Calculated properties

With MACE-MPA-0 (machine-learned potential), we obtain for the neutral N vacancy (VN) in wurtzite aluminium nitride (P6$_3$mc) (36-atom cell, Al-rich) a defect formation energy of 2.46 eV.
Calculations on the (001) surface of HfTiO4 (P21) (5.0 Å film) with PBE yield an ionisation energy of 4.65 eV.
Calculations on NbHfNO$_3$ (P2$_1$) with r2SCAN yield a calculated energy band gap of 2.89 eV.
With PBE, we obtain for the TiGe$_2$O$_6$(001) surface (C2) (11.7 Å film) an avg. NN distance r$_{NN}$ of 1.751 Å, a slab thickness d between the centres of the outermost atoms of 9.502 Å and a shortest nearest-neighbor distance of 1.718 Å.
Calculations on the zinc-blende indium monophosphide(110) surface (F$\bar{4}$3m) (16.9 Å film) with PBEsol yield an ionisation energy of 5.18 eV. Experimentally, the (110) surface of InP (F-43m) has an ionisation energy of 5.69 eV ((110) face, photothreshold).
Calculations on a neutral Ca vacancy in CaCuO2 (P4/mmm) (32-atom cell, from the pure elements) with PBE yield a defect formation energy of 6.72 eV.
With r2SCAN+rVV10, we obtain for a 2D sheet of BiSbS$_3$ (Cm) (2 layers) a calculated minimum vertical band gap of 1.267 eV.
Calculations on a neutral Se-on-S antisite (site 3 of 4) in MgZn4S4Se (Cm) (30-atom cell, from the pure elements) with PBEsol yield a defect formation energy of 0.29 eV.
Calculations on the Al$_2$CTe(11$\bar{2}$0) surface (R3m) (9.1 Å film) with PBE (remark: doubtful: it includes the strain energy of another functional's geometry) yield a surface energy per unit area of 0.36 J/m2.
With PBE, we obtain for MnS2 (Pa-3) a net magnetization of 0.33 μB/atom.
With HSE06, we obtain for InAl2P2As (P3m1) a calculated largest gap near E$_F$ of 2.284 eV and a calculated E$_{gap}$ (HOMO-LUMO) of 2.284 eV.
Calculations on the MoPt2-type Ni$_2$V(001) surface (11.3 Å film) with r2SCAN+rVV10 yield a workfunction of 5.01 eV.
Calculations on MnP-type chromium(III) phosphide with PBE yield a formation energy per atom of -0.56 eV/atom. In the lab, it shows a formation enthalpy of -124 kJ/mol, or -0.643 eV per atom (give or take 0.044, at 298 K, by chemical transport).
With PBEsol, we obtain for a neutral N vacancy in rock-salt ScN (Fm-3m) (32-atom cell, N-rich) a defect formation energy of 3.57 eV.
With r2SCAN, we obtain for tetragonal plumbous oxide (remark: doubtful: it includes the strain energy of another functional's geometry) a formation energy per atom of -1.33 eV/atom. Experimentally, PbO (P4/nmm) has a formation enthalpy of -219.2 kJ/mol, or -1.136 eV/atom (red form).
With PBEsol, we obtain for Ge substituting for Al (8-fold site) in MnNi3Al4 (P4/mmm) (12.5% Ge) a unit-cell edge length a of 2.816 Å, a length of lattice vector c of 12.08 Å, an avg. dopant–NN distance (8 neighbors) of 2.468 Å and a volume change per atom of 0.308 %.